First-principles data

crystal	space group	system	theory	remark	result	lab value
inverse perovskite Sc₃InN	-	biaxially strained by -1% in the (001) plane	PET-OMat-S (machine-learned potential)	-	volume 18 Å³ per atom	unstrained Sc3InN (Pm-3m): volume = 17.60 Å³/atom (diffraction)
HfZrSe₄	-	2D form, in-plane strain: +3%, biaxial	r2SCAN	-	electron affinity 5.0 eV	-
monoclinic Ru₂GeSi	No. 4	[010] axis strained uniaxially by -0.8%	MACE-MPA-0 (machine-learned potential)	-	volume 14 Å³ per atom	-
orthorhombic FeGe₂	No. 69	-	PBE	doubtful: it includes the strain energy of another functional's geometry	energy of formation 0.0 eV per atom	-
tetragonal Pb₂SnTiO₆	No. 123	-	PBE0	-	calculated band gap 3.8 eV	-
2H-CuScO₂	-	-	PBE	-	calculated smallest direct gap 2.393 eV	CuScO2 (3-layer polytype, R-3m): optical gap = 3.88 eV (powder, UV-vis absorption spectra)
tetragonal Fe₂CoNi	No. 123	-	LDA	-	density of states within about 0.2 eV of the Fermi level 1.262 states/eV per atom; mean Fermi velocity 2.283 10⁵ m/s; spin polarisation near the Fermi level -75.97 %; largest spin moment on one atom 2.653 μB	-
rhombohedral CaCNSb	No. 160	P = 1.5 GPa	MACE-MPA-0 (machine-learned potential)	-	lowest optical phonon at the zone centre (negative if imaginary) 91.77 cm⁻¹	-
Li2TaNbO6	P4/m	-	MACE-MPA-0 (machine-learned potential)	-	elastic constant C44 65.66 GPa; Poisson's ratio (Hill average) 0.229; longitudinal speed of sound in a polycrystal 6.970 km/s; transverse speed of sound in a polycrystal 4.130 km/s; elastic Debye temperature 599.5 K	-
AsSb	Cmc21	-	PW91	doubtful	density of states within about 0.2 eV of the Fermi level 0.098 states/eV per atom	-
3C-SiC	No. 216	under biaxial strain of +2% in the (111) plane, other dimensions fixed	HSE06@PBE	-	calculated band gap 2.2 eV	unstrained SiC (3C, F-43m): band gap = 2.2 eV (298 K)
hexagonal MoN	No. 187	using the TaN cell parameters	PBEsol	-	density of states at the Fermi level 0.584 states/eV per atom; mean Fermi velocity 5.963 10⁵ m/s	-
hexagonal GdEu₂Ni₇B₂	No. 194	-	PBE+U	-	volume 14 Å³ per atom	-
cubic CsO₄Cl	-	biaxially strained by +2.4% in the (111) plane	HSE06@PBE	-	calculated band gap 7.1 eV	-
WZ AlAs	-	using the GaAs cell parameters	PBEsol	-	mean distance to the nearest neighbour 2.448 Å; mean distance from the Al site to its 4 nearest neighbours 2.451 Å	-
rhombohedral Pb₂Pd₃Ga	No. 166	-	PET-MAD-S 1.6 (machine-learned potential)	-	bulk modulus 101 GPa	-